- LaZrTaO6 [P-31c], on the lattice of LaTiTaO6: DD-r²SCANH calculated electronic band gap 6.79 eV
- tetragonal CoTi₂ [I4/mmm]: GGA-PBEsol enthalpy of formation -0.31 eV/atom
- monoclinic NbBiO₄ [C2/c], (001)-plane biaxial strain: -2%: HSE V/N 12.8 Å³/atom; vs observed: unstrained NbBiO4 (P-1): volume 13.55 Å³/atom (diffraction)
- orthorhombic Mg₃Sr₂O₅ [Immm], -0.8% strain applied along the [001] axis: rigid-ion Morse (force field) V/N 13.1 Å³/atom